TlUF<sub>6</sub> (R-3, rhombohedral) by r²SCAN (remark: doubtful) => bulk modulus 19 GPa
PbZrO3 (P21/m), -1.2% uniaxial strain along [010] by GGA-PBEsol => volume 13.6 Å³ per atom [observed: unstrained PbZrO3 (Pbam): volume 14.27 Å³/atom (100 K, diffraction)]
ZnHg<sub>4</sub>Se<sub>2</sub>Te<sub>3</sub> (I-4m2, tetragonal), +1% biaxial strain in the (001) plane, other dimensions held by GGA-PBEsol => theoretical band gap 0.00 eV
VNbCN (C2/m, monoclinic) by PET-MAD-S 1.6 (machine-learned potential) => bulk modulus 257 GPa
Na<sub>2</sub>AgTlF<sub>6</sub> (R3, rhombohedral), -3% biaxial strain in the (11-20) plane, other dimensions held by GGA-PBEsol => theoretical smallest direct gap 0.712 eV
BaBi<sub>2</sub>Ga<sub>2</sub>O<sub>7</sub> (R32, rhombohedral) by MACE-MPA-0 (machine-learned potential) => formation energy -1.91 eV per atom
Sn<sub>3</sub>Br<sub>2</sub>I<sub>4</sub> (P-3m1, trigonal) by GLLB-SC => mean electron effective mass 0.45 electron masses
CaZn (Pm-3m) by HSE => formation energy -0.19 eV per atom
VW3S7Te (P3m1) by r2SCAN+D3(BJ) => net magnetic moment 0.08 μB per atom
rock-salt CsH (Fm-3m) by WC => Poisson's ratio (Hill average) 0.189, longitudinal speed of sound in a polycrystal 2.445 km/s, transverse speed of sound in a polycrystal 1.515 km/s, elastic Debye temperature 158.7 K
Sc4Pd3 (R-3m) by r²SCAN => volume 19.7 Å³ per atom
sodium bismuth titanate (C2/c, monoclinic) by MACE-MPA-0 (machine-learned potential) => volume 16.2 Å³ per atom
MoPt2-type VPt2 (Immm) by PET-OMat-S (machine-learned potential) => volume 14.7 Å³ per atom [observed: volume 14.39 Å³/atom (diffraction)]
CaNbS3 (Pm-3m), on the lattice of SrNbS3 by HSE => theoretical band gap 0.00 eV
CoPt<sub>2</sub>Ni<sub>8</sub> (C2/m, monoclinic), +1% biaxial strain in the (010) plane by GGA-PBEsol => lattice constant a 12.93 Å, lattice constant b 3.537 Å, lattice constant c 5.721 Å, density 12.14 g/cm³, mean distance to the nearest neighbour 2.453 Å, shortest distance from Co to its first shell of neighbours 2.452 Å
In<sub>4</sub>SnS<sub>4</sub> (Pa-3, cubic) by HSE => density 4.724 g/cm³, mean distance to the nearest neighbour 2.546 Å, lattice constant a 12.57 Å, mean distance from the S site to its 3 nearest neighbours 2.529 Å [observed: In4SnS4 (cubic): density 4.981 g/cm³ (calculated from X-ray cell)]